First-principles data

[DFT (r2SCAN)] monoclinic HfZr5N6 (#12): calculated VBM–CBM gap = 0.00 eV
[DFT (PBEsol)] orthorhombic ordered Ta0.25Nb0.75C (#65): calculated VBM–CBM gap = 0.00 eV
[hybrid DFT (HSE06)] Sr2MgTeO6 (C2/m): calculated VBM–CBM gap = 4.73 eV
[hybrid DFT (HSE06)] rhombohedral Li3Bi5(PO4)6 (#146): calculated VBM–CBM gap = 5.19 eV
[hybrid DFT (HSE06)] orthorhombic TbO(NO3) (#39) (remark: 4f levels left out): calculated VBM–CBM gap = 4.67 eV
[hybrid DFT (HSE06)] monoclinic Ag2ZnSiTe3S (#8): calculated VBM–CBM gap = 0.96 eV
[hybrid DFT (HSE06)] orthorhombic Ca3PbSe4 (#47): calculated VBM–CBM gap = 2.41 eV
[DFT (r2SCAN)] InGaSiTeSe (P3m1): calculated VBM–CBM gap = 0.95 eV
[DD-r2SCANH with spin-orbit coupling] rhombohedral Sn2P2S6 (#148): calculated VBM–CBM gap = 2.22 eV
[DFT (r2SCAN)] tetragonal Ti5MnSb2 (#140): calculated VBM–CBM gap = 0.00 eV
[evGW0] perovskite BaSnO3: calculated VBM–CBM gap = 3.18 eV [experiment: band gap 2.95 eV (cubic perovskite, single crystal, optical transmission)]
[DD-RSH-CAM with spin-orbit coupling] monoclinic Sb2F7 (#11): calculated VBM–CBM gap = 7.69 eV
[hybrid DFT (HSE06)] monoclinic GaAl7C32N16H32Br24 (#5): calculated VBM–CBM gap = 3.66 eV
[r2SCAN+rVV10] cubic ordered ZnSe0.25S0.75 (#215): calculated VBM–CBM gap = 2.39 eV
[r2SCAN+rVV10] telluronevskite (Bi3TeSe2): calculated VBM–CBM gap = 0.00 eV
[HSE06+D3] orthorhombic B32AsN31 (#44): calculated VBM–CBM gap = 4.11 eV
[GW (G0W0@r2SCAN)] Lu15GaO16Se8 (Cm), start: r²SCAN: calculated VBM–CBM gap = 3.10 eV